Computed values

| crystal | space group | experiment | method | result |
|---|---|---|---|---|
| tetragonal Sc2O | I41/amd | - | DFT (r2SCAN) | cell volume per atom 16 Å³ per atom |
| Y7In3N2 | Cmmm | - | DFT (r2SCAN) | formation energy of the most stable exchange antisite pair 2.40 eV |
| Hg2WO4 | C2/c | - | hybrid DFT (HSE06) | magnetization M 0.0 μB/atom |
| tetragonal Ruddlesden-Popper Sr3Hf2O7 | I4/mmm | - | HSE06 with spin-orbit coupling where it matters, at 300 K | conduction-band DOS effective mass from HSE06 0.90 m_e |
| OsW23N48 | C222 | - | DFT (r2SCAN) | cell volume per atom 21 Å³ per atom |
| orthorhombic Ga5P3Te3 | Pmm2 | - | HSE06 with spin-orbit coupling where it matters, averaged at 300 K, over all directions | avg. mh* at the HSE06 level 0.41 m_e |
| tetragonal Ni6InTe2 | I4mm | - | DFT (LDA) | μs (repulsion due to spin fluctuations) 0.17 |
| NdFeO3 | Pnma | volume = 11.82 Å³/atom (293 K, diffraction) | r2SCAN+U | cell volume per atom 12 Å³ per atom |